DFT results

At the DFT-HSE06 level, Mn3Ge in Pm-3n (remark: doubtful) shows a ΔEf of 0.0 eV atom⁻¹. According to DFT-HSE06, VW in P4/nmm (remark: doubtful: it includes the strain energy of another functional's geometry) has a ΔEf of -0.1 eV atom⁻¹. According to DFT (LDA), Ba3VO6 in Cmc21 (remark: doubtful: it includes the strain energy of another functional's geometry) has a ΔEf of -3.0 eV atom⁻¹. According to DFT-r2SCAN, Cs2CdGeS4 in I-4 has a ΔEf of -1.0 eV atom⁻¹. According to OFR2, Ni3Si4 in R-3m (remark: doubtful: it includes the strain energy of another functional's geometry) has a ΔEf of -0.4 eV atom⁻¹. According to DFT-r2SCAN, Pd10SeS in P-1 has a ΔEf of -0.1 eV atom⁻¹. At the PET-OMat-S (machine-learned potential) level, Nb4Pd7Pt5 in Cm shows a ΔEf of -0.6 eV atom⁻¹. According to SevenNet-0+D3(BJ) (machine-learned potential), Tl2O2ClBr in Pmm2 has a ΔEf of -0.8 eV atom⁻¹. At the DFT (LDA) level, MnAg2Au6Cu2 in C2/m (remark: doubtful: it includes the strain energy of another functional's geometry) shows a ΔEf of 0.0 eV atom⁻¹. According to PET-OMat-S (machine-learned potential), Sn3GeSi9C in Cm has a ΔEf of 0.2 eV atom⁻¹. At the DFT (LDA) level, IrGa2 in P-62m (remark: doubtful: it includes the strain energy of another functional's geometry) shows a ΔEf of -0.3 eV atom⁻¹. According to r2SCAN+SOC, ZrTa7C4 in P3m1 (remark: doubtful: it includes the strain energy of another functional's geometry) has a ΔEf of -0.7 eV atom⁻¹. According to DFT-r2SCAN, Ag7Cu2 in P-1 has a ΔEf of 0.1 eV atom⁻¹. According to PET-OMat-S (machine-learned potential), V4InGaC2 in P-6m2 has a ΔEf of -0.5 eV atom⁻¹. According to SevenNet-l3i5 (machine-learned potential), Cr3Si-type triniobium aluminide has a ΔEf of -0.2 eV atom⁻¹. Measurements on Nb3Al (Pm-3n) find a formation enthalpy of -77 kJ/mol, or -0.2 eV/atom (powder, 298 K, Knudsen effusion vapour pressure). At the DFT-PBEsol level, Ta4W3 in Cm shows a ΔEf of -0.1 eV atom⁻¹. According to DFT (LDA), Mg3Zn3B2N6 in I4mm (remark: doubtful: it includes the strain energy of another functional's geometry) has a ΔEf of -0.6 eV atom⁻¹. At the DFT-PBEsol level, BaY3Ru in P63/mmc shows a ΔEf of -0.2 eV atom⁻¹. According to DFT-HSE06, Cd5OS4 in I-4m2 has a ΔEf of -0.8 eV atom⁻¹. According to TM, Cd6S2Se3Te in P31m (remark: doubtful: it includes the strain energy of another functional's geometry) has a ΔEf of -0.5 eV atom⁻¹. According to MACE-MPA-0 (machine-learned potential), Mn2Sn3Pb in Fmm2 has a ΔEf of 0.1 eV atom⁻¹. At the vdW-DF2 level, LaAgOSe in P4/nmm shows a ΔEf of -2.2 eV atom⁻¹. According to DFT-r2SCAN, a sheet of V2Sn3Se10 in C2/m (1 layer) (remark: doubtful: it includes the strain energy of another functional's geometry) has a ΔEf of -0.5 eV atom⁻¹. At the DFT (LDA) level, Al4PAsSb2 in P3m1 (remark: doubtful: it includes the strain energy of another functional's geometry) shows a ΔEf of -0.3 eV atom⁻¹.